crystal; symmetry; system; theory; volume [Å³/atom]; experiment
Ag2MnSe4Sn; Pmn21; -; r2SCAN+rVV10; 26.5; -
Pd2ZrGa; Fm-3m; -; r²SCAN; 16.5; -
Sr2HfGeO6; I4/m; -; r²SCAN; 12.3; -
Cr3La5O18Tc3; Cm; -; r²SCAN; 12.4; -
manganese(II) antimonate (MnSb2O6); P42/mnm; -; r²SCAN; 11.7; MnSb2O6 (P321): volume = 11.75 Å³/atom (diffraction)
Sr3Fe2O4Cl2; I4/mmm; -; r2SCAN+U; 16.7; -
As5LiO12; P-31m; -; HSE06; 10.4; -
CdClI2Tl; Pmc21; -; r2SCAN+rVV10; 36.0; -
La2Lu4O9; C2/m; -; GGA-PBE; 14.4; -
CsF7PbZr; Cmcm; -; r²SCAN; 19.1; -
AuBr6Cs2Sc; I4/mmm; spin-restricted; r2SCAN+rVV10; 33.4; -
silver tetrathioarsenate (Ag3AsS4); Pmn21; -; r2SCAN+rVV10; 21.8; volume = 22.33 Å³/atom (diffraction)
Zr4RuB2As; I4/mcm; -; r²SCAN; 15.8; -
NO12Pr5Si3; Pm; -; r²SCAN; 13.7; -
MnS3Tl4; P3m1; -; r²SCAN; 29.5; -
GaNaTe2; I4/mcm; -; GGA-PBE; 29.6; -
caesium beryllium phosphate (CsBePO4); Pnma; -; r²SCAN; 14.2; volume = 14.15 Å³/atom (diffraction)
rubidium zinc bromide (Rb2ZnBr4); P21/m; -; r2SCAN+rVV10; 33.9; Rb2ZnBr4 (Pna21): volume = 35.64 Å³/atom (diffraction)
CeCs2F6; Fm-3m; -; r²SCAN; 23.1; -
BaCdSb2; I4/mmm; -; r²SCAN; 32.5; -
silver monoiodide (AgI); F-43m; -; r2SCAN+rVV10; 34.6; volume = 34.31 Å³/atom (diffraction)
CuLiNi2O4; P-1; -; r²SCAN; 8.9; -
C2HgN2Pd; Imm2; -; LDA; 16.3; -
elpasolite CoF6NaRb2; -; -; r2SCAN+U; 14.8; -
yttrium oxyselenide (Y2O2Se); P-3m1; -; r²SCAN; 17.3; -
fluorite cadmium difluoride; -; -; HSE06; 13.2; volume = 13.03 Å³/atom (diffraction)
Nb2Co7Pt11; P4/mmm; -; r²SCAN; 14.2; -
CaS4Sr3; R-3m; -; r2SCAN+rVV10; 26.1; -
Co2Li11N7; P1; -; r²SCAN; 9.4; -
Co4Fe5Ga3O16; Pm; -; r2SCAN+U; 10.6; -
I2SSn2; C2/m; -; HSEsol; 35.2; I2SSn2 (Pnma): volume = 32.63 Å³/atom (diffraction)
Ir3Sc2Si5; Ibam; -; r²SCAN; 15.7; -